Calculated properties

| compound | symmetry | case | theory | remark | result | experiment |
|---|---|---|---|---|---|---|
| Hf2NbInC | P4/mmm | - | PET-OMat-S (machine-learned potential) | - | formation energy -0.39 eV/atom | - |
| Ge4S2SeTe | Cm | under an applied pressure of 1.5 GPa | r²SCAN | without LO-TO splitting | highest phonon wavenumber at q = 0 (without LO–TO splitting) 274 cm^-1 | - |
| Fe5Mn | P2/m | - | HSE06 | - | DOS near E_F (about ±0.4 eV) 0.410 states/eV per atom; spin polarisation in the vicinity of the Fermi level -42.68 %; largest single-site spin moment (m_max) 3.937 μB | - |
| Fe3VZr2 | R-3m | under an applied pressure of 4 GPa | optB88-vdW+SOC | doubtful | net spin moment 0.44 Bohr magnetons per atom | - |
| Ca2In2La4OS | I4/mmm | - | r²SCAN | doubtful: the cell and its end members may not have kept one structure | ΔH_mix relative to CaLa2InO (P4/mmm) and CaLa2InS (P4/mmm) -4.523 meV/atom | - |
| AsCu3S4 | P-43m | ε_biax = +1% in the (111) plane | r²SCAN | - | unit cell dimension a 5.281 Å; ρ_calc 4.440 g/cc; mean nearest-neighbour distance 2.278 Å; minimum first-shell distance around S 2.274 Å; maximum first-shell S–neighbour separation r_max 2.315 Å; (111) out-of-plane strain -0.732 % | unstrained AsCu3S4 (enargite, Pmn21): density = 4.5 g/cm³ (specific gravity) |
| CrB-type YGe | Cmcm | -3.6% uniaxial strain along [100], other dimensions held | PET-OMat-S (machine-learned potential) | without LO-TO splitting | highest phonon wavenumber at q = 0 (without LO–TO splitting) 217 cm^-1 | - |
| Mg2SSe | R-3m | -3% biaxial (0001) strain at constant perpendicular cell length | r²SCAN | - | theoretical minimum direct band gap 3.515 eV | - |
| NbPdS2 | R-3m | - | PET-OMat-S (machine-learned potential) | - | formation energy -0.70 eV/atom | - |
| VTaNbIr | F-43m | - | optB88-vdW | - | lowest zone-centre optic mode frequency (negative when imaginary) 143.9 cm^-1 | - |
| AsAuBa2 | R-3m | lattice fixed to that of Ba2AuP | DD-RSH-CAM | - | theoretical energy band gap 0.99 eV | - |
| CaO6Zn5 | C222 | - | PBEsol | - | theoretical minimum direct band gap 1.171 eV | - |
| Ba2Ga4InMgZn2 | C222 | -1.5% biaxial (001) strain at constant perpendicular cell length | r²SCAN+rVV10+SOC | - | theoretical energy band gap 0.00 eV | - |
| beta-Mg2Si | - | ε_biax = -1.5% in the (110) plane | PBEsol+D3(BJ) | - | average volume per atom 19.8 Å3/atom | unstrained Mg2Si (Fm-3m): volume = 21.22 Å³/atom (diffraction) |
| HfTiSe4 | P2/m | - | rVV10 | - | average volume per atom 24.1 Å3/atom | - |
| Al2S2Se2Sr | Cccm | - | r²SCAN | - | lowest zone-centre optic mode frequency (negative when imaginary) 53.08 cm^-1; lattice thermal conductivity at 300 K, averaged over x, y and z 2.403 W m⁻¹ K⁻¹; isotopically pure lattice thermal conductivity κ_pure at 300 K, averaged over x, y and z 2.431 W m⁻¹ K⁻¹ | - |
| ilmenite-type MnSnO3 | R-3 | - | rigid-ion Morse (force field) | not the ground state | average volume per atom 12.2 Å3/atom | volume = 12.02 Å³/atom (diffraction) |
| MgTe | R3m | - | B1WC | - | theoretical energy band gap 3.25 eV | MgTe (F-43m): band gap = 3.67 eV (2 K) |
| As2Li3Lu | C2/m | - | AM05 | doubtful: the gap is so narrow that the bands may be crossed or inverted | theoretical energy band gap 0.06 eV | - |
| Cu3Au-type InNi3 | - | uniaxial strain ∥ [001]: +2.4% | PBEsol | - | lowest zone-centre optic mode frequency (negative when imaginary) 125.1 cm^-1 | - |
| Ga5InP3Sb3 | P3m1 | -3% biaxial (11-20) strain at constant perpendicular cell length | PET-MAD-S 1.6 (machine-learned potential) | - | E_strain 22.20 meV/atom; direction-averaged in-plane stress σ_ip (positive for tension) -4.986 GPa | - |
| ZrTiTe4 | P2/m | +1.8% shear strain between [010] and [100] | r²SCAN+D3(BJ) | - | lowest zone-centre optic mode frequency (negative when imaginary) 75.50 cm^-1 | - |
| As5Ga6P | P3m1 | - | PBEsol | - | transverse elastic wave velocity in the polycrystal 2.936 km/s; Debye temperature from elastic constants 345.0 K | - |
| AsInN2Ti4 | P-6m2 | - | r²SCAN | - | intrinsic resistivity at 300 K 45.0 μΩ cm | - |